{"compound": "Al5Ga2P6As", "space_group": "R3m", "system": "at 2 GPa", "method": "PET-OMat-S (machine-learned potential)", "cell volume per atom [Å³/atom]": 20.7}
{"compound": "Mn4Ca4P4CN3", "space_group": "No. 107", "method": "SevenNet-l3i5 (machine-learned potential)", "cell volume per atom [Å³/atom]": 14.2}
{"compound": "ZnHg3S2Se2", "space_group": "No. 35", "method": "PBEsol", "cell volume per atom [Å³/atom]": 25.5}
{"compound": "CaO", "space_group": "Pm-3m", "system": "at 4 GPa", "method": "MACE-MPA-0 (machine-learned potential)", "cell volume per atom [Å³/atom]": 12.3, "measured": "CaO (Fm-3m) at ambient pressure: volume 13.97 Å³/atom (293 K, diffraction)"}
{"compound": "SbAlCl6", "space_group": "C2/m", "system": "+0.5% biaxial strain in the (010) plane", "method": "r2SCAN+D3(BJ)", "cell volume per atom [Å³/atom]": 29.4}
{"compound": "Zn3Pb2S5", "space_group": "No. 160", "system": "pressure: 6 GPa", "method": "PBEsol", "cell volume per atom [Å³/atom]": 21.9}
{"compound": "Si4Ge3Sn", "space_group": "No. 38", "system": "pressure: 2 GPa", "method": "PBEsol", "cell volume per atom [Å³/atom]": 22.2}
{"compound": "PbMgSSe", "space_group": "No. 160", "system": "uniaxially strained by -1.2% along [0001]", "method": "PBEsol", "cell volume per atom [Å³/atom]": 22.8}
{"compound": "In3ZnCo4", "space_group": "No. 123", "method": "PBEsol", "cell volume per atom [Å³/atom]": 13.7}
{"compound": "In5TiZr4", "space_group": "No. 123", "method": "PBEsol", "cell volume per atom [Å³/atom]": 20.7}
{"compound": "KC2N2I", "space_group": "No. 12", "system": "uniaxially strained by +2% along [010]", "method": "mBEEF", "remark": "doubtful: differences from other cells or methods may come from unequal k-meshes, smearings or other settings", "cell volume per atom [Å³/atom]": 26.1}
{"compound": "Ba2HfTaO6", "space_group": "P4/mmm", "method": "MACE-MPA-0 (machine-learned potential)", "cell volume per atom [Å³/atom]": 14.5}